{"compound": "orthorhombic calcium hafnate", "method": "r2SCANh", "theoretical minimum direct band gap [eV]": 5.94, "ρ_calc [g cm⁻³]": 7.00, "formation energy with respect to competing phases [meV per atom]": -38}
{"compound": "SrSmFeO4", "space_group": "I4mm", "method": "HSE06", "remark": "4f levels left out", "theoretical minimum direct band gap [eV]": 3.61}
{"compound": "As4S3 (tetraarsenic trisulfide)", "space_group": "Pnma", "method": "HSE06+D3", "theoretical minimum direct band gap [eV]": 2.52, "ρ_calc [g cm⁻³]": 3.86, "formation energy with respect to competing phases [meV per atom]": 39, "observed": "density = 3.6 g/cm³ (dimorphite II)"}
{"compound": "HfV2O6", "space_group": "Pmn21", "method": "r2SCAN+U", "theoretical minimum direct band gap [eV]": 1.04}
{"compound": "Al4SnO8", "space_group": "C2/m", "method": "HSE06", "theoretical minimum direct band gap [eV]": 5.55, "theoretical band gap including spin-orbit coupling [eV]": 5.47}
{"compound": "Cs3Nd(PO4)2", "space_group": "P21/m", "method": "HSEsol", "remark": "4f levels left out", "theoretical minimum direct band gap [eV]": 6.71, "theoretical band gap including spin-orbit coupling [eV]": 6.57}
{"compound": "BiGeSbO6", "space_group": "P312", "method": "r2SCAN", "theoretical minimum direct band gap [eV]": 3.45}
{"compound": "SrTiN2", "space_group": "P4/nmm", "method": "HSE06", "theoretical minimum direct band gap [eV]": 1.96, "observed": "band gap = 1.63 eV (polycrystal, optical absorption edge)"}
{"compound": "olivine-type Mg2SnSe4", "method": "HSE06", "theoretical minimum direct band gap [eV]": 2.37}
{"compound": "Al2BiAs", "space_group": "I-42d", "method": "HSE06", "theoretical minimum direct band gap [eV]": 1.40}
{"compound": "CaAl2As2O7", "space_group": "R32", "method": "HSE06", "theoretical minimum direct band gap [eV]": 5.69, "theoretical band gap including spin-orbit coupling [eV]": 5.57, "ρ_calc [g cm⁻³]": 3.38, "formation energy with respect to competing phases [meV per atom]": 8}
{"compound": "Cd4ZnSe5", "space_group": "R3m", "method": "HSE06", "theoretical minimum direct band gap [eV]": 1.54}
{"compound": "Na3MoO3F3", "space_group": "R3", "method": "HSE06", "theoretical minimum direct band gap [eV]": 5.75, "theoretical band gap including spin-orbit coupling [eV]": 5.57}
{"compound": "In2Te3 (indium(III) telluride)", "space_group": "Imm2", "method": "HSE06", "theoretical minimum direct band gap [eV]": 0.98, "observed": "In2Te3 (F-43m): smallest direct gap = 1.14 eV (298 K)"}
{"compound": "GeS2 (germanium disulfide)", "space_group": "Fdd2", "method": "HSE06", "theoretical minimum direct band gap [eV]": 3.64}
{"compound": "SrTeO4 (strontium tellurate)", "space_group": "Pbcn", "method": "HSE06", "theoretical minimum direct band gap [eV]": 4.39}
{"compound": "CaBiO3", "space_group": "P21/c", "method": "r2SCAN+rVV10", "theoretical minimum direct band gap [eV]": 1.61}
{"compound": "KCuZrS3", "space_group": "Cmcm", "method": "HSE06", "theoretical minimum direct band gap [eV]": 1.54, "ρ_calc [g cm⁻³]": 3.69, "formation energy with respect to competing phases [meV per atom]": -64, "observed": "optical gap = 1.4 eV (at an unstated temperature, by diffuse reflectance, on a powder)"}
{"compound": "K3ScNb2O8", "space_group": "P-3m1", "method": "HSE06", "theoretical minimum direct band gap [eV]": 5.70}
{"compound": "Li2TiSiO5", "space_group": "Pnma", "method": "HSE06", "theoretical minimum direct band gap [eV]": 5.53}
{"compound": "Ba3W2O9", "space_group": "R-3c", "method": "r2SCANh", "theoretical minimum direct band gap [eV]": 4.89, "ρ_calc [g cm⁻³]": 7.39, "formation energy with respect to competing phases [meV per atom]": -1}
{"compound": "Mg2As2O7 (magnesium pyroarsenate)", "space_group": "C2", "method": "HSE06", "theoretical minimum direct band gap [eV]": 5.52}
{"compound": "Th3N4 (thorium(IV) nitride)", "space_group": "R-3m", "method": "HSE06", "theoretical minimum direct band gap [eV]": 2.84, "theoretical band gap including spin-orbit coupling [eV]": 2.27, "ρ_calc [g cm⁻³]": 10.63, "formation energy with respect to competing phases [meV per atom]": -284, "observed": "band gap = 1.7 eV, density = 10400 kg/m³ (hexagonal)"}
{"compound": "Ag2MgSiTe4", "space_group": "I-42m", "method": "HSE06", "theoretical minimum direct band gap [eV]": 1.39}